Computed values

## InAl4P5 (R3m), +0.5% biaxial strain in the (0001) plane
GGA-PBEsol results
V/N: 21.5 Å³ per atom

## Be2 Cd2 S1 Se3 (Cm, monoclinic)
GGA-PBEsol results
V/N: 21.0 Å³ per atom

## Al3 Sc2 (P4/m, tetragonal)
r²SCAN results
V/N: 18.6 Å³ per atom

## Cu4 W1 (R$\bar{3}$m, rhombohedral)
AM05 results
V/N: 12.6 Å³ per atom

## N1 V2 W1 (C2/m, monoclinic)
PET-OMat-S (machine-learned potential) results
V/N: 11.9 Å³ per atom

## F6 Pb1 Pt1 (R$\bar{3}$, rhombohedral)
PET-OMat-S (machine-learned potential) results
V/N: 17.2 Å³ per atom

## Pb3 Se1 Sn1 Te3 (P4/mmm, tetragonal), +1% biaxial strain in the (001) plane
DFT-LDA results
V/N: 31.6 Å³ per atom

## Ta1 Zn3 (P4/mmm, tetragonal)
DFT-LDA results
V/N: 14.0 Å³ per atom

## K2 Na2 O1 Se1 (P4mm, tetragonal)
mBEEF results
V/N: 22.3 Å³ per atom

## Mo1 Ta1 Ti1 W1 (P4mm, tetragonal)
DFT-LDA results
V/N: 15.5 Å³ per atom

## As1 La2 Sb1 (P4/mmm, tetragonal)
GGA-PBEsol results
V/N: 31.1 Å³ per atom

## Hg2 S1 Te1 (P3m1, trigonal)
GGA-PBEsol results
V/N: 29.8 Å³ per atom

## Al1 Cu1 Hg2 S4 (I$\bar{4}$, tetragonal)
PET-MAD-S 1.6 (machine-learned potential) results
V/N: 21.9 Å³ per atom

## MgCd4Te5 (I-4m2)
AM05 results
V/N: 35.0 Å³ per atom

## BeZn3Te4 (P-4m2)
r²SCAN results
V/N: 27.0 Å³ per atom

## Au1 Ba1 Ge2 Si1 (I4mm, tetragonal)
r²SCAN results
V/N: 21.9 Å³ per atom

## As1 Ga1 In5 P5 (P3m1, trigonal), +1% biaxial strain in the (11-20) plane
GFN1-xTB (tight binding) results
V/N: 26.2 Å³ per atom

## LaInOSe2 (P4/nmm)
GGA-PBEsol results
V/N: 22.4 Å³ per atom

## L12 PtNi$_3$, +1% biaxial strain in the (110) plane
MEAM (force field) results
V/N: 12.1 Å³ per atom

## rhombohedral double perovskite Ba$_2$BiSbO$_6$
HSE results
V/N: 15.6 Å³ per atom
measured: volume 15.66 Å³/atom (diffraction)

## Co1 Ni1 Zn2 (C2/m, monoclinic)
GGA-PBEsol results
V/N: 11.6 Å³ per atom

## GST124 (GeSb$_2$Te$_4$) (R3m, rhombohedral)
r²SCAN+rVV10 results
V/N: 31.5 Å³ per atom

## Ba2 Cl5 (Ibam, orthorhombic)
r²SCAN results
V/N: 28.3 Å³ per atom

## Au3 Pt1 (P4/mmm, tetragonal)
SCAN+rVV10 results
V/N: 16.3 Å³ per atom